PBE+U gives Gd$_{2}$RhGa$_{8}$ in P4/mmm a volume of 19.3 Å3/atom. rigid-ion Morse (force field) gives ordered Zr$_{0.25}$Ti$_{0.75}$O$_{2}$ in Immm a volume of 11.1 Å3/atom. Experimentally, Te (P3121) has a volume of 33.77 Å³/atom (diffraction). optB88-vdW gives t-Te a volume of 34.7 Å3/atom. PBE gives Tb2Mn12P7 in P-6 a volume of 12.8 Å3/atom. r²SCAN+D4 predicts that ordered CuAl$_{0.5}$Ga$_{0.5}$S$_{2}$ in I$\bar{4}$ (-3% (001) biaxial strain) has a volume of 17.8 Å3/atom. When unstrained WN (P-6m2) is measured, the volume is 10.23 Å³/atom (diffraction). SCAN predicts that WN in P6$_{3}$mc (-3.6% (0001) biaxial strain) has a volume of 11.0 Å3/atom. PBEsol predicts that ordered Cd$_{0.25}$Hg$_{0.25}$Zn$_{0.5}$S in P3m1 has a volume of 22.1 Å3/atom. PBEsol predicts that MnFe$_{2}$Ga in I4/mmm (+1.5% (001) biaxial strain) has a volume of 11.2 Å3/atom. WC gives LiSb in P4/mmm a volume of 21.2 Å3/atom. BLYP gives ordered Hf$_{0.5}$Ti$_{0.5}$O$_{2}$ in I4$_{1}$/amd a volume of 12.7 Å3/atom. In the lab, ZnO (P63mc) shows a volume of 11.80 Å³/atom (diffraction). PBEsol gives rock-salt ZnO in Fm-3m a volume of 9.7 Å3/atom. r2SCAN gives Mg4PbP2Sb2 in P4/mmm a volume of 26.8 Å3/atom. SevenNet-0 (machine-learned potential) predicts that Ba4ScSbTa2O12 in P4/mmm has a volume of 15.0 Å3/atom. PBE predicts that Er$_{2}$Cr$_{3}$Cu in Cmmm has a volume of 19.2 Å3/atom. In the lab, unstrained PbTe (Fm-3m) shows a volume of 33.61 Å³/atom (298 K, diffraction). rev-vdW-DF2 predicts that rock-salt PbTe in Fm-3m (-1% biaxial strain in the (110) plane) has a volume of 35.5 Å3/atom. Experimentally, unstrained Cu2FeSnS4 (P-42m) has a volume of 19.84 Å³/atom (diffraction). PET-OMat-S (machine-learned potential) gives Cu2FeSnS4 in Fmm2 (+4.5% biaxial strain in the (100) plane) a volume of 21.1 Å3/atom. r²SCAN+D3(BJ) gives MgSn$_{5}$O$_{6}$ in Cm (under 20 GPa pressure) a volume of 13.3 Å3/atom. SevenNet-l3i5 (machine-learned potential) gives ordered Zr$_{0.25}$Ti$_{0.75}$Si in Pm a volume of 15.7 Å3/atom. r2SCAN gives Si$_{2}$GeN$_{4}$ in P2$_{1}$/m a volume of 11.1 Å3/atom. r2SCAN gives Zn2SeTe in R3m a volume of 25.6 Å3/atom. PBEsol predicts that Hf$_{3}$Ti$_{2}$Ga$_{3}$ in P6$_{3}$/mcm has a volume of 17.7 Å3/atom. Tersoff (force field) predicts that GeSi$_{2}$ in Cm (-0.8% [010] uniaxial strain) has a volume of 22.9 Å3/atom. r2SCAN gives Y2MgP2Br2 in R3m a volume of 28.7 Å3/atom. PBE predicts that HfPtSi2 in Pmn21 has a volume of 15.7 Å3/atom.